We ran PET-MAD-S 1.6 (machine-learned potential) on AlGa₂B₂Sb₅ [R3m] and found that its lowest optical phonon at the zone centre (negative if imaginary) is 22.12 cm⁻¹.
When IrAl₃Mo₁₂ [Fm3̄] is calculated with rMS-RPBEl, the calculated band gap is 0.0 eV.
We ran DFT (PBEsol) on Sr2PtNiO6 [R-3] (remark: doubtful: the gap is so narrow that the bands may be crossed or inverted) and found that its calculated smallest direct gap is 0.159 eV.
We ran LDA+U on BiLiO₂ [P6₃/mmc] and found that its hole mass (harmonic mean over directions) is 1.513 m_e.
When Cr₄WMn [Pmma] is calculated with DFT (PBEsol), the volume is 12 Å³/atom.
We ran DFT-LDA on Mn2Zr2CGe2 [I4/mmm] and found that its formation energy is -0.7 eV/atom.
When Fe₂LaBaO₅ [P4/mmm] is calculated with PBEsol+SOC, the net magnetic moment is 0.8 μB/atom.
We ran DD-r²SCANH on C18H10Cl2Bi2 [P21/c] and found that its calculated smallest direct gap is 4.459 eV.
When PtPd₂La₃Li₃Si₃ [Imm2] (on the lattice of Li3Sc3Pd2PtSi3) is calculated with r2SCAN meta-GGA, the mean distance to the nearest neighbour is 2.644 Å and the mean distance from the La site to its 8 nearest neighbours is 2.677 Å.
We ran DFT (PBEsol) on Sr3Fe2O4F2 [I4/mmm] (remark: without LO-TO splitting) and found that its highest zone-center phonon frequency is 595 cm-1.
When InCdRbI₄Br₂ [C2] (+0.75% biaxial strain in the (001) plane) is calculated with PET-MAD-S 1.6 (machine-learned potential), the volume is 43 Å³/atom.
When MnLaBaO₄ [I4mm] is calculated with r2SCAN meta-GGA, the net magnetic moment is 0.6 μB/atom.
We ran r²SCAN+D3(BJ) on oxammite (C₂H₁₀N₂O₅) and found that its volume is 8 Å³/atom. As measured, C2H10N2O5 (P21212) has a volume of 8.30 Å³/atom (diffraction).
We ran DFT (PBEsol) on HfZr₃O₈ [Pmm2] and found that its static dielectric constant is 52.
We ran optB86b-vdW on LaPtGeSi [Cmcm] and found that its formation energy is -1.0 eV/atom.
When Bi3SbSe2Te4 [Pm] is calculated with rev-vdW-DF2, the volume is 32 Å³/atom.